Calculated properties

We ran PBEsol on Ti2ZrHfO8 in Pm and found that its volume is 18.4 Å^3/atom.
When ilmenite magnesium metastannate is calculated with PBE, the volume is 11.7 Å^3/atom.
We ran PBEsol on CrTi3N4 in P4/mmm and found that its volume is 9.1 Å^3/atom.
We ran PET-MAD-S 1.6 (machine-learned potential) on Al3Lu in P6_3/mmc and found that its volume is 18.4 Å^3/atom.
We ran PBEsol on AlGaS3 in Cm and found that its volume is 18.9 Å^3/atom.
We ran r2SCAN on TiZrMgO5 in Amm2 and found that its volume is 12.4 Å^3/atom.
We ran r²SCAN+D3(BJ) on Li3Mg5 in Im-3m and found that its volume is 20.3 Å^3/atom.
We ran PET-MAD-S 1.6 (machine-learned potential) on Zr2CN in P4/mmm and found that its volume is 12.6 Å^3/atom.
When Al2GaScO6 in R3 is calculated with PBE, the volume is 10.1 Å^3/atom.
We ran PBEsol on rutile GeO2 in P42/mnm and found that its volume is 9.4 Å^3/atom. In the lab, it shows a volume of 9.21 Å³/atom (diffraction).
When Fe2P-type Pt2Ge is calculated with PET-OMAD-S (machine-learned potential), the volume is 15.2 Å^3/atom.
When TiNbSrBaO6 in P4/nmm is calculated with r2SCAN, the volume is 12.9 Å^3/atom.
We ran PET-OMat-S (machine-learned potential) on NiCoFe in P3m1 and found that its volume is 11.1 Å^3/atom.
When ZrHfZn2O6 in R3 is calculated with PBEsol, the volume is 11.5 Å^3/atom.
When WMoZn6N8 in Pm is calculated with rev-vdW-DF2, the volume is 12.4 Å^3/atom.
When Hg2PBr in R3m is calculated with PBE+D3(BJ), the volume is 29.8 Å^3/atom.
We ran SevenNet-0 (machine-learned potential) on Fe2SeO6 in P4_2/mnm (remark: not the ground state) and found that its volume is 10.3 Å^3/atom.
When Ag3TeS3Cl in R3m is calculated with PET-OMat-S+D3(BJ) (machine-learned potential), the volume is 24.2 Å^3/atom.
When GaAlSb2 in P-4m2 is calculated with PBE+D4, the volume is 29.0 Å^3/atom.
We ran r2SCAN on body-centered cubic nickel and found that its volume is 10.6 Å^3/atom. As measured, Ni (Fm-3m) has a volume of 10.94 Å³/atom (293 K, diffraction).
When rutile (titanium dioxide) is calculated with PBEsol, the volume is 10.4 Å^3/atom. In experiments on it, the volume is 10.39 Å³/atom (300 K, diffraction).
We ran PET-OMAD-S+D3(BJ) (machine-learned potential) on zinc blende gallium arsenide in F-43m and found that its volume is 22.0 Å^3/atom. Experiment gives it a volume of 22.59 Å³/atom (diffraction).
When Bi2Sb2Se3Te3 in Pm is calculated with PBE+D3(BJ), the volume is 29.8 Å^3/atom.
When fcc aluminum is calculated with r²SCAN+D3(BJ), the volume is 15.6 Å^3/atom. As measured, it has a volume of 16.41 Å³/atom (diffraction).